Relaxed structures from a DFT study of Al on Ge's site in GeO2 (P42/mnm)

They can include metastable forms and reference structures, such as a clean host or a free molecule. Learned potentials proposed many of the starting structures, and made any amorphous part.

A periodic cell (AlGe31O64, charge +1, net moment 2 μB), relaxed in DD-RSH-CAM:
96
Lattice="0 8.8233 -5.7402 8.8233 0 -5.7402 -8.8233 0 -5.7402" pbc="T T T"
O 0.852 7.972 -15.794
O -1.33 7.48 -14.365
O 0.847 3.56 -12.92
O -0.843 5.268 -12.923
Ge -2.197 6.609 -12.918
Ge 2.191 6.633 -12.919
O -3.555 7.968 -12.915
O 0.83 7.994 -12.927
O 5.264 7.977 -12.92
Al -0.138 0.141 -11.479
O -1.354 3.054 -11.483
O 3.049 3.062 -11.482
Ge -0.003 4.41 -11.482
Ge 4.388 4.436 -11.484
O -3.048 5.749 -11.482
O 1.346 5.779 -11.482
O 5.762 5.775 -11.482
O -5.768 7.449 -11.481
O -1.356 7.466 -11.481
O 3.044 7.478 -11.482
Ge 0.004 8.82 -11.48
Ge 2.196 2.204 -10.06
O 5.251 3.573 -10.06
O -5.221 5.221 -10.051
Ge 6.62 6.628 -10.061
O -0.877 0.877 -10.002
Ge -2.204 2.204 -10.035
O -3.545 3.546 -10.031
O 0.847 3.56 -10.043
O -0.843 5.267 -10.041
O 3.553 5.271 -10.039
Ge -6.508 6.509 -10.046
Ge -2.199 6.609 -10.046
Ge 2.192 6.632 -10.044
O -3.555 7.967 -10.049
O 0.832 7.992 -10.036
O 5.264 7.977 -10.043
Ge -4.406 0.007 -8.606
Ge -0.083 0.084 -8.553
O 1.344 1.331 -8.625
O -3.069 1.366 -8.595
O -5.77 3.045 -8.606
O 3.052 3.045 -8.617
O -1.365 3.07 -8.595
Ge -4.396 4.396 -8.591
Ge -0.007 4.406 -8.606
Ge 4.428 4.396 -8.629
O -7.466 5.775 -8.632
O -3.045 5.771 -8.606
O 1.358 5.774 -8.592
O 5.779 5.772 -8.618
O -5.775 7.466 -8.632
O -1.33 7.479 -8.599
O 3.05 7.466 -8.592
O -5.275 0.837 -7.17
O 3.556 0.843 -7.183
Ge -6.627 2.204 -7.163
Ge -2.232 2.233 -7.168
Ge 2.215 2.198 -7.178
Ge 6.619 2.204 -7.189
O 5.277 3.547 -7.192
O -3.572 3.572 -7.164
O 0.856 3.555 -7.175
O 3.601 5.223 -7.173
O -5.273 5.273 -7.186
O -0.836 5.275 -7.17
Ge 2.313 6.51 -7.177
Ge -2.203 6.628 -7.162
O 0.853 7.971 -7.171
O -0.88 0.88 -7.136
Ge -4.399 0.009 -5.741
Ge 4.414 0.004 -5.742
O -7.48 1.325 -5.741
O -3.077 1.373 -5.741
O 1.358 1.356 -5.741
O 5.77 1.354 -5.742
O 3.075 3.048 -5.742
O -1.373 3.077 -5.741
Ge -0.009 4.4 -5.741
Ge 4.467 4.357 -5.742
O 1.375 5.768 -5.741
O -1.325 7.48 -5.741
O -5.275 0.836 -4.312
O 3.557 0.844 -4.301
O -0.878 0.878 -4.346
Ge -2.232 2.232 -4.315
Ge 2.215 2.199 -4.305
O 0.857 3.556 -4.308
O -0.836 5.275 -4.313
Ge -4.405 0.007 -2.877
Ge -0.081 0.081 -2.929
O 1.345 1.33 -2.859
O -3.069 1.365 -2.887
O -1.364 3.07 -2.887
Ge -0.007 4.406 -2.877
O -0.877 0.878 -1.482
